Computed values

InGaSb₂ (space group P3m1) by PBEsol (remark: without LO-TO splitting) => top optical phonon 204 cm⁻¹
alpha-SnO (space group P4/nmm), +0.5% biaxial strain in the (001) plane by LDA (remark: without LO-TO splitting) => top optical phonon 464 cm⁻¹
rock-salt TiN (space group Fm-3m), +2.4% biaxial strain in the (001) plane by SevenNet-l3i5 (machine-learned potential) (remark: without LO-TO splitting) => top optical phonon 522 cm⁻¹
WMoNi3Al7 (space group P312) by MACE-MPA-0 (machine-learned potential) (remark: without LO-TO splitting) => top optical phonon 321 cm⁻¹
WMo₃O₁₂ (space group Pm), +1.2% equibiaxial strain in (001) by rVV10 (remark: without LO-TO splitting) => top optical phonon 1005 cm⁻¹
NaCl-type tin selenide, -1.2% equibiaxial strain in (110) by PBE (remark: without LO-TO splitting) => top optical phonon 30 cm⁻¹
ceria (CeO₂) (space group Fm3̄m) by r2SCAN (remark: without LO-TO splitting) => top optical phonon 435 cm⁻¹ [experiment: highest zone-centre phonon = 464 cm⁻¹ (cubic fluorite, ceramic, 300 K, Raman scattering)]
HfZr₃O₈ (space group Pmm2), +3% equibiaxial strain in (010) by PBE (remark: without LO-TO splitting) => top optical phonon 686 cm⁻¹